BiCl2F (P4/mmm) was studied in DFT (PBE), where its mean atomic volume equals 34 A^3/atom.
Within EAM (force field), CoAg (R-3m) is found to have a mean atomic volume of 14 A^3/atom.
Within DFT-LDA, AsP (R3m) is found to have a mean atomic volume of 18 A^3/atom.
Mg2SnSiN4 (Pc) was studied in r2SCAN meta-GGA, where its mean atomic volume equals 12 A^3/atom.
AlN (F-43m) was studied in optB88-vdW, where its mean atomic volume equals 11 A^3/atom. As measured, AlN (P63mc) has a volume of 10.43 Å³/atom (diffraction).
2H-SnS2 was studied in PBE+D3(BJ), where its mean atomic volume equals 22 A^3/atom.
Within PET-OMAD-S (machine-learned potential), zincblende AlP (F-43m) is found to have a mean atomic volume of 20 A^3/atom.
Al6Co2Ni (P-31m) was studied in DFT (PBEsol), where its mean atomic volume equals 13 A^3/atom.
ordered Hf0.5Zr0.5N (R-3m) was studied in CHGNet 0.3.0 (machine-learned potential), where its mean atomic volume equals 12 A^3/atom.
Within DFT (PBE), W2MoSi6 (C222) is found to have a mean atomic volume of 14 A^3/atom.
AlInGa4P4As2 (Cm) was studied in GFN1-xTB (tight binding), where its mean atomic volume equals 23 A^3/atom.
Within optB88-vdW, FeRu (Fd-3m) (remark: not the ground state) is found to have a mean atomic volume of 13 A^3/atom.
SiGe3N4O2 (P1) was studied in DFT (PBEsol), where its mean atomic volume equals 13 A^3/atom.
Within DFT (PBEsol), ordered PbTe0.75Se0.25 (Pm-3m) is found to have a mean atomic volume of 32 A^3/atom.
Sb2SeTe2 (R3m) was studied in MACE-MPA-0+D3(BJ) (machine-learned potential), where its mean atomic volume equals 29 A^3/atom. Experiment gives Sb2SeTe2 (R-3m) a volume of 30.32 Å³/atom (302 K, diffraction).
Rb2S3 (Cmc21) was studied in DFT (PBE), where its mean atomic volume equals 32 A^3/atom. In experiments on it, the volume is 30.28 Å³/atom (diffraction).
scotlandite (PbSO3) was studied in SevenNet-l3i5 (machine-learned potential), where its mean atomic volume equals 16 A^3/atom. Experiment gives it a volume of 14.77 Å³/atom (diffraction).
Within DFT (PBEsol), InAl2As2Sb (Imm2) is found to have a mean atomic volume of 26 A^3/atom.
cubic Na3SbSe4 (I-43m) was studied in DFT (PBE), where its mean atomic volume equals 27 A^3/atom. Experiment gives it a volume of 26.38 Å³/atom (diffraction).
Ti2SnSiO8 (I-4m2) was studied in PBE+U+D3(BJ)-ATM, where its mean atomic volume equals 11 A^3/atom.
Within DFT (PBEsol), Ti3CN2 (C2/m) is found to have a mean atomic volume of 9 A^3/atom.
Ni6BSi2 (P-62m) was studied in DFT (PBEsol), where its mean atomic volume equals 10 A^3/atom. Experimentally, it has a volume of 10.38 Å³/atom (diffraction).
Within DFT (PBEsol), GaBAsN (Cm) is found to have a mean atomic volume of 12 A^3/atom.
Within DFT (PBE), GeSc2SeTe3 (Imm2) is found to have a mean atomic volume of 28 A^3/atom.